{"formula": "CsInF3", "sg": "R-3, No. 148", "case": "neutral F vacancy, supercell of 30 atoms", "xc": "r2SCAN+D3(BJ)-ATM", "calculated widest gap near the Fermi level [eV]": 1.442, "calculated gap between filled and empty levels [eV]": 0.512}
{"formula": "Pt5S4Se6", "sg": "P-3m1, No. 164", "case": "neutral Pt vacancy (site 3 of 3), supercell of 60 atoms", "xc": "HISS", "calculated widest gap near the Fermi level [eV]": 0.305, "calculated gap between filled and empty levels [eV]": 0.305}
{"formula": "CsCdBiBr6", "sg": "P312, No. 149", "case": "Al on the Cd site, site fraction 1/6", "xc": "r2SCAN+D4", "calculated widest gap near the Fermi level [eV]": 2.988, "calculated gap between filled and empty levels [eV]": 0.000}
{"formula": "AgNCO", "sg": "R-3, No. 148", "case": "In on the Ag site, site fraction 1/6", "xc": "DFT-HSE06", "calculated widest gap near the Fermi level [eV]": 3.745, "calculated gap between filled and empty levels [eV]": 3.745}
{"formula": "Mg2AgAlS4", "sg": "I-42m, No. 121", "xc": "HSEsol", "calculated widest gap near the Fermi level [eV]": 3.521, "calculated gap between filled and empty levels [eV]": 3.521}
{"formula": "calcium hexafluoroplumbate (CaPbF6)", "sg": "Fm-3m, No. 225", "xc": "DFT-PBEsol", "remark": "doubtful", "calculated widest gap near the Fermi level [eV]": 4.582}
{"formula": "IrAsTe", "sg": "P213", "xc": "DFT-r2SCAN", "calculated widest gap near the Fermi level [eV]": 1.082, "calculated gap between filled and empty levels [eV]": 1.082}
{"formula": "Hf3ZrO8", "sg": "Amm2", "case": "neutral O vacancy (site 5 of 6), 24-atom cell", "xc": "DFT-HSE06", "calculated widest gap near the Fermi level [eV]": 3.431, "calculated gap between filled and empty levels [eV]": 2.251}
{"formula": "LiAlSi2O6", "sg": "C222, No. 21", "case": "neutral Al self-interstitial, supercell of 40 atoms", "xc": "DFT-HSE06", "calculated widest gap near the Fermi level [eV]": 2.979, "calculated gap between filled and empty levels [eV]": 1.688, "net spin moment of the cell [μB]": 1, "largest spin moment on one atom [μB]": 0.059}
{"formula": "21R-SiC", "sg": "R3m", "xc": "GW (G₀W₀@r2SCAN)", "calculated widest gap near the Fermi level [eV]": 2.781, "calculated gap between filled and empty levels [eV]": 2.781, "observed": "band gap 2.86 eV (21R, 4.2 K, indirect, exciton gap (exciton binding energy not added))"}
{"formula": "ZnN4H8Cl2", "sg": "C2/m, No. 12", "case": "Se on the Cl site, site fraction 1/6", "xc": "DFT-HSE06", "calculated widest gap near the Fermi level [eV]": 3.373, "calculated gap between filled and empty levels [eV]": 1.380, "net spin moment of the cell [μB]": 1, "largest spin moment on one atom [μB]": 0.607}
{"formula": "MnAlF5", "sg": "Cmcm, No. 63", "case": "Fe on the Mn site, site fraction 1/6", "xc": "r2SCANh", "calculated widest gap near the Fermi level [eV]": 3.334, "calculated gap between filled and empty levels [eV]": 3.334, "net spin moment of the cell [μB]": 29, "largest spin moment on one atom [μB]": 4.396}
{"formula": "MgCd2O3", "sg": "Cmc2_1, No. 36", "case": "Ag on the Cd site, site fraction 1/12", "xc": "r2SCAN50", "calculated widest gap near the Fermi level [eV]": 4.824, "calculated gap between filled and empty levels [eV]": 4.824, "net spin moment of the cell [μB]": 1, "largest spin moment on one atom [μB]": 0.541}
{"formula": "RbNaSe", "sg": "P4/nmm, No. 129", "case": "neutral Na antisite on the Rb site, supercell of 24 atoms", "xc": "DFT-HSE06", "calculated widest gap near the Fermi level [eV]": 2.695, "calculated gap between filled and empty levels [eV]": 2.695}
{"formula": "zinc blende indium nitride", "case": "P on the In site, site fraction 1/16", "xc": "DFT-HSE06", "calculated widest gap near the Fermi level [eV]": 0.347, "calculated gap between filled and empty levels [eV]": 0.000, "observed": "undoped InN (zincblende, F-43m): band gap 0.61 eV (direct)"}
{"formula": "VTaO4", "sg": "I4_1md, No. 109", "case": "Zr on the Ta site, site fraction 1/6", "xc": "revM11", "remark": "doubtful: the run may have ended in a false, metastable or unconverged electronic or spin state", "calculated widest gap near the Fermi level [eV]": 1.004, "calculated gap between filled and empty levels [eV]": 0.000}
{"formula": "Y6NiBr10", "sg": "P-1", "case": "Se substituting for Br (site 4 of 5), 1 in 20", "xc": "DFT-HSE06", "calculated widest gap near the Fermi level [eV]": 0.590, "calculated gap between filled and empty levels [eV]": 0.590, "net spin moment of the cell [μB]": 1, "largest spin moment on one atom [μB]": 0.149}
{"formula": "Ba2ZnO3", "sg": "C2/c, No. 15", "case": "Y on the Ba site (site 1 of 2), site fraction 1/8", "xc": "vdW-DF2", "remark": "doubtful: the moment doesn't fit the electron count, so bands are partly filled on this k-mesh", "calculated widest gap near the Fermi level [eV]": 2.433, "calculated gap between filled and empty levels [eV]": 0.000}
{"formula": "In5GaAs5Sb", "sg": "Cm", "case": "neutral As interstitial, 36-atom cell", "xc": "DFT-HSE06", "calculated widest gap near the Fermi level [eV]": 0.235, "calculated gap between filled and empty levels [eV]": 0.000}
{"formula": "Rb2Zn3O4", "sg": "C2/c, No. 15", "case": "neutral O vacancy (site 1 of 2), supercell of 36 atoms", "xc": "RS-DDH", "calculated widest gap near the Fermi level [eV]": 3.527, "calculated gap between filled and empty levels [eV]": 3.527}
{"formula": "HfGe2SiO8", "sg": "Pm", "xc": "DFT-PBEsol", "calculated widest gap near the Fermi level [eV]": 1.810, "calculated gap between filled and empty levels [eV]": 1.810}
{"formula": "RbBrF2", "sg": "R-3m, No. 166", "case": "Cs on the Rb site, 25% Cs doping", "xc": "DFT-PBEsol", "calculated widest gap near the Fermi level [eV]": 2.922, "calculated gap between filled and empty levels [eV]": 2.922}
{"formula": "paraelectric barium aluminate", "xc": "PBE0", "calculated widest gap near the Fermi level [eV]": 6.347, "calculated gap between filled and empty levels [eV]": 6.347, "observed": "BaAl2O4 (P63): optical gap 6.5 eV (roughly, at 10 K, by ultraviolet excitation spectroscopy, on a powder)"}
{"formula": "CdZn2Te3", "sg": "Cc", "case": "Cu substituting for Cd, 1 in 6", "xc": "DFT-PBEsol", "calculated widest gap near the Fermi level [eV]": 0.977, "calculated gap between filled and empty levels [eV]": 0.000}